Calculated properties

* 3R-cuprous aluminate, +2.4% biaxial strain in the (0001) plane, other dimensions held: DFT (PBE) lowest optical phonon at the zone centre (negative if imaginary) 152.8 cm⁻¹, mean electronic relative permittivity 5.384, long-wavelength refractive index (mean over directions) 2.320, birefringence (extraordinary less ordinary index) -0.280; vs experiment: unstrained CuAlO2 (R-3m): electronic permittivity 5.1 (single crystal, in the basal plane, fit to refractive-index dispersion from interference fringes)
* NaBiS2 (sodium bismuth sulfide) (R-3m, No. 166), +0.8% biaxial strain in the (0001) plane: DFT (PBEsol) static dielectric constant 42